With DFT-LDA, we obtain for a sheet of Pb5S2I6 (space group C2/m) (3 layers) a calculated energy band gap of 1.7 eV. Measurements on bulk Pb5S2I6 (C2/m) find an optical gap of 2.0 eV (single crystal, 298 K, approximate value, reflectance).

Calculations on Mn2Pt6Ni (space group Fmmm) with HSE06 hybrid DFT (remark: not the ground state) yield a net magnetization of 1.2 μB/atom.

With GAM, we obtain for Fe2C (space group Pbcm) a DOS within ~0.4 eV of EF of 0.636 states/eV per atom, a spin polarization around the Fermi energy of -47.83 % and a largest local magnetic moment (spin contribution) of 2.550 Bohr magnetons.

Calculations on CaLa2ZrO6 (space group R-3) with r2SCAN meta-GGA yield a calculated energy band gap of 4.8 eV.

With r2SCAN meta-GGA, we obtain for a neutral vacancy on the Se sublattice (V(Se)) (site 2 of 4) in Cd4ZnSe4Te (space group Cm) (30-atom supercell, referenced to the pure elements) a formation enthalpy of 3.0 eV.

Calculations on In substituting for Cd (site 2 of 3) in Cd3ZnSe2Te2 (space group Pm) (1 in 12) with HSE06 hybrid DFT yield a substitutional energy of 1.2 eV.

Calculations on a Ta dopant on a Sn site (Ta(Sn)) (3-fold site) in Sn3O4 (space group P21/c) (1 out of 12) with DFT-LDA yield a calculated max. energy gap near EF of 1.133 eV and a calculated E_gap (HOMO-LUMO) of 0.212 eV. Experimentally, Sn3O4 (P21/c) has a band gap of 2.61 eV (nanostructure, diffuse reflectance).

With DFT-LDA, we obtain for a Na dopant on a Rb site (Na(Rb)) (8-fold site) in Rb3MgH5 (space group I4/mcm) (1 out of 12) (remark: doubtful: it includes the strain energy of another functional's geometry) a substitutional energy of 0.4 eV.

With HSE06 hybrid DFT, we obtain for Ca6O5F (space group C2/m) a DOS within ~0.4 eV of EF of 0.170 states/eV per atom.

With DFT-LDA, we obtain for ScNi6Si6 (space group P-31m) a DOS within ~0.4 eV of EF of 0.531 states/eV per atom.

With r²SCAN+SOC, we obtain for the (110) surface of TaRh4Al5 (space group P4/mmm) (4.2 Å film) (remark: doubtful) a DOS within ~0.2 eV of EF of 0.492 states/eV per atom.

With r2SCAN meta-GGA, we obtain for Mg3Y3PtCu2 (space group P-62m) a unit-cell parameter a of 7.348 angstrom, a lattice constant c of 4.124 angstrom, a density of 5.700 g/cm^3, an average distance from each atom to its closest neighbor of 2.843 angstrom and a mean interatomic distance between magnesium and its 12 nearest neighbouring atoms of 3.100 angstrom.

With DFT-LDA, we obtain for the (11-20) surface of delafossite PdCoO2 (space group R-3m) (5.6 Å film) a DOS within ~0.2 eV of EF of 0.729 states/eV per atom, a spin polarization around the Fermi energy of -36.12 % and a largest local magnetic moment (spin contribution) of 1.316 Bohr magnetons.

Calculations on the Ca4RhAg3(10-10) surface (space group R-3m) (7.3 Å slab) with r2SCAN meta-GGA yield an average distance from each atom to its closest neighbor of 2.915 angstrom, a film thickness (nucleus to nucleus) of 6.351 angstrom and a shortest interatomic distance of 2.686 angstrom.

Calculations on NiV2O6 (space group Amm2) with r²SCAN+rVV10 (remark: doubtful) yield a me* of 2.32 m₀.

With HSE06 hybrid DFT, we obtain for a Br dopant on a F site (Br(F)) in PbFCl-type LaSF (6.25% Br-doped) a calculated max. energy gap near EF of 2.293 eV and a calculated E_gap (HOMO-LUMO) of 2.293 eV. When undoped LaSF (P4/nmm) is measured, the band gap is 2.71 eV (powder, diffuse reflectance).